Simulation summary

crystal	symmetry	case	functional	remark	result	lab value
pyrochlore La2Sn2O7	-	uniaxial strain ε = +3% along [110]	evGW0@r2SCAN	-	theoretical direct gap E_g,dir 4.652 eV	unstrained La2Sn2O7 (cubic, Fd-3m): optical gap = 3.93 eV (hydrothermal powder, 13 nm crystallites, from absorption edge, UV-vis diffuse reflectance)
Cd7BeS6Se2	P3m1	-	PBEsol	-	theoretical direct gap E_g,dir 0.672 eV	-
Ca4N2HBr	R-3m	-	LC-ωPBE	doubtful: differences from other cells or methods may come from unequal k-meshes, smearings or other settings	theoretical direct gap E_g,dir 9.068 eV	-
Cs4Ag2PAs	Amm2	+1.6% biaxial strain in the (100) plane, other dimensions held	revPBE0	-	theoretical direct gap E_g,dir 2.409 eV	-
Y2Si2S7	C2/m	-	HSE03	-	theoretical direct gap E_g,dir 2.733 eV	-
InSc3N4	Imm2	constrained to the GaSc3N4 lattice	LDA	-	theoretical direct gap E_g,dir 2.155 eV	-
CsMg2Cd2As3	P-4m2	-	HSE06	-	theoretical direct gap E_g,dir 1.445 eV; arithmetic mean of the Voigt and Reuss shear moduli 17.03 GPa; E_Hill 42.55 GPa; elastic tensor component C11 78.10 GPa; elastic tensor component C12 13.22 GPa; elastic tensor component C13 11.48 GPa	-
C2H8ClN5O	P-1	-	HSE06+D3	-	theoretical direct gap E_g,dir 5.978 eV	-
cinnabar-type HgO	-	-	HSE06+D3	-	theoretical direct gap E_g,dir 2.812 eV	-
In6N5As	P31m	-	HSE03	-	theoretical direct gap E_g,dir 0.191 eV	-
CsBiS2	R3m	-	HSE06	-	theoretical direct gap E_g,dir 2.291 eV; harmonic average of the effective mass of holes over crystal directions 1.511 mₑ	CsBiS2 (β, CsSbS2 type, P21/c): band gap = 1.43 eV
wurtzite MgTe	P63mc	+3.6% shear strain between [1-100] and [11-20]	HSE03	-	theoretical direct gap E_g,dir 3.041 eV; harmonic average of the effective mass of holes over crystal directions 0.485 mₑ	unstrained MgTe (β, wurtzite, P63mc): band gap = 3.49 eV (direct)
Hf2SnS4Se2	P3m1	at 0.5 GPa	vdW-DF-cx	-	theoretical direct gap E_g,dir 1.376 eV	-
Sr2LiCuP2	Pmm2	-	HSE06	-	theoretical direct gap E_g,dir 0.597 eV	-
Al6N5As	R3	+1% equibiaxial strain in (0001), other strain components zero	DD-RSH-CAM	-	theoretical direct gap E_g,dir 3.337 eV	-
CsKTeF6	P312	[0001]–[11-20] shear strain: +3.6%	HSE06	-	theoretical direct gap E_g,dir 5.422 eV; optical transition energy (median) 12.07 eV; strain energy per atom 0.433 meV/atom; stress in shear 0.204 GPa	-
HfSnPtSe6	R3	pressure: 3 GPa	HSE12	-	theoretical direct gap E_g,dir 1.928 eV	-
TiHf2S2Se4	P3m1	at 0.5 GPa	HSE06	-	theoretical direct gap E_g,dir 0.733 eV	-
PbGeTeO6	P312	-	r2SCAN	-	theoretical direct gap E_g,dir 3.042 eV	-
C10H10O4S2	P-1	pressure: 8 GPa	HSE06+D3	-	theoretical direct gap E_g,dir 3.828 eV; harmonic average of the effective mass of holes over crystal directions 0.987 mₑ	-
CSe2	P4_2/mnm	pressure: 4 GPa	rVV10	-	theoretical direct gap E_g,dir 1.409 eV	-
In2Al4As3P3	P3m1	-	r2SCANh	-	theoretical direct gap E_g,dir 2.054 eV	-
stillwellite-type PbBPO5	-	+2.4% equibiaxial strain in (10-10), other strain components zero	LDA	-	theoretical direct gap E_g,dir 4.145 eV	-
TeBiCl	P3m1	-	rev-vdW-DF2	-	theoretical direct gap E_g,dir 1.188 eV	TeBiCl (P63mc): band gap = 0.77 eV (an absorption edge that doping may raise slightly, at 5 K, by infrared transmission, on thin flakes)